DFT results

compound	theory	atomic volume [Å^3/atom]	measured
hexagonal BN	DFT (LDA)	8.7	volume = 9.04 Å³/atom (diffraction)